At the DFT (PBEsol) level, TaMo3 [Pm-3m] shows a density of states within about 0.2 eV of the Fermi level of 1.542 states/eV per atom and a mean Fermi velocity of 3.340 10⁵ m/s.
According to LAK, CsSnClI2 [Pmmm] has a hole mass (harmonic mean over directions) of 0.415 m_e.
At the PBE+D3(BJ) level, AlB7N8 [Imm2] (under 2 GPa) shows a theoretical band gap of 2.8 eV.
As measured, MnBr2 (P-3m1) has a band gap of 4.4 eV (film, 1 layer, 1.7 K, scanning tunnelling spectroscopy). At the HSEsol level, MnBr2 [C2/m] shows a theoretical band gap of 4.4 eV.
According to DFT (LDA), Ag2CuSn [P3m1] has a volume of 17 Å³/atom.
In the lab, NbRu (Pm-3m) shows a volume of 16.14 Å³/atom (diffraction). At the DFT (PBEsol) level, B2 NbRu shows a volume of 15 Å³/atom.
At the DFT (PBEsol) level, Ga3AlO6 [Cm] (-2.25% biaxial (010) strain at constant perpendicular cell length) shows a mean distance to the nearest neighbour of 1.814 Å, a shortest distance from Al to its first shell of neighbours of 1.755 Å and a longest distance from Al to its first shell of neighbours of 1.778 Å.
According to DFT (PBE), Ba4TiSn3O12 [Im-3m] has a volume of 14 Å³/atom.
Experimentally, BaFeO3 (perovskite type) has a density of 6.303 g/cm³ (X-ray cell volume). According to DFT (PBE), cubic BaFeO3 (ferromagnetic (111) sheets with alternating magnetization) has a density of 6.372 g/cm³ and a mean distance to the nearest neighbour of 2.153 Å.
According to DFT (PBE), Mg3Zn5O8 [Imm2] ((010) plane strained biaxially by +0.75%) has a lattice constant a of 6.638 Å, a lattice constant b of 7.852 Å, a lattice constant c of 7.961 Å, a density of 4.225 g/cm³, a mean distance to the nearest neighbour of 1.975 Å and a shortest distance from O to its first shell of neighbours of 1.968 Å.
According to DFT (LDA), Mg2Co3Ni3C2 [P-4m2] has a density of states within about 0.2 eV of the Fermi level of 0.560 states/eV per atom.
At the DFT (PBEsol) level, Hf3Ti3C4 [P3m1] shows a density of states within about 0.2 eV of the Fermi level of 0.381 states/eV per atom.